How well do first-principles methods describe cubic VFeSb?

### Lattice constant a
| source | value | notes |
|---|---|---|
| DFT (PBE) | 5.793 Å | calculated |
| DFT (PBEsol) | 5.722 Å | calculated |
| DFT (r2SCAN) | 5.752 Å | calculated |
| lab | 5.826 Å | polycrystal, 300 K, powder XRD |
| lab | 5.82 Å | powder |

### Lattice thermal conductivity at 300 K
| source | value | notes |
|---|---|---|
| DFT (r2SCAN) | 26.53 W/(m K) | calculated |
| PET-OMat-S+D3(BJ) (machine-learned potential) | 24.67 W/(m K) | calculated |
| PET-MAD-S 1.6 (machine-learned potential) | 17.67 W/(m K) | calculated |
| PET-OMat-S (machine-learned potential) | 19.08 W/(m K) | calculated |
| DFT (PBEsol) | 23.91 W/(m K) | calculated |
| lab | 13 W/(m K) | thermal conductivity, 300 K |